Calculated properties

When tetragonal Hf1 Re1 Ta1 (P4/nmm, no. 129) is calculated with r²SCAN (remark: the magnetic order is undecided), the largest atomic magnetic moment is 0.27 μB, the volume magnetization μ_0M is 0.00 T, the abs(P(E_F)) is 0.00 % and the magnetic energy difference ΔE = E_other − E_FM (lowest-energy other order) is -1 meV per magnetic atom.
We ran r²SCAN on bct tin (I4/mmm, no. 139) and found that its volume is 27.3 Å³/atom. Measurements on it find a volume of 29.51 Å³/atom (diffraction).